Simulation summary

| formula | space group | case | measured | functional | result |
|---|---|---|---|---|---|
| monoclinic ordered GeS0.25Se0.375Te0.375 | Pm, No. 6 | - | - | rVV10 | lattice constant a 8.984 Å; lattice constant b 4.040 Å; lattice constant c 11.66 Å |
| Nb2CP MAX phase | - | - | a = 3.28, c = 11.5 Å (powder) | DFT-PBEsol | lattice constant a 3.263 Å; lattice constant c 11.54 Å |
| Au2ZnSiO4 | P-3m1 | P substituting for O (3-fold site), 1 in 16 | - | DFT-PBE | lattice constant a 2.951 Å; lattice constant c 13.56 Å; mean distance from the doped site to its 3 nearest neighbours 2.251 Å; change in volume per atom -11.57 % |
| monoclinic In2GaAl3P6 | Cm, No. 8 | - | - | DFT-PBE | lattice constant a 6.924 Å; lattice constant b 12.00 Å; lattice constant c 6.919 Å |
| trigonal ordered Cd0.5Zn0.5O | P3m1, No. 156 | cadmium-site silver (AgCd) (site 2 of 2), on 1 of 8 sublattice sites | - | DFT-PBEsol | lattice constant a 3.350 Å; lattice constant c 11.33 Å; mean distance from the doped site to its 4 nearest neighbours 2.175 Å; change in volume per atom -0.450 % |
| monoclinic ordered BiSbSe1.5Te1.5 | Cm, No. 8 | - | - | PBE+D3(BJ) | lattice constant a 7.288 Å; lattice constant b 4.207 Å; lattice constant c 19.57 Å; density 7.148 g/cm³; mean distance to the nearest neighbour 2.978 Å; mean distance from Se to its 3 nearest neighbours 2.970 Å |
| pyrite-type palladium diarsenide | - | - | a = 5.986 Å (pyrite, 298 K), density 7.9 g/cm³ | DFT (LDA) | lattice constant a 5.950 Å; density 8.081 g/cm³; mean distance to the nearest neighbour 2.444 Å; shortest distance between two atoms 2.426 Å |
| orthorhombic BaCuF4 | Cmc2_1, No. 36 | - | a = 4.476, b = 13.972, c = 5.551 Å (diffraction, on the paper's own axes) | DFT-PBEsol | lattice constant a 4.241 Å; lattice constant b 14.26 Å; lattice constant c 5.679 Å; density 5.357 g/cm³; mean distance to the nearest neighbour 2.088 Å; shortest distance between two atoms 1.946 Å |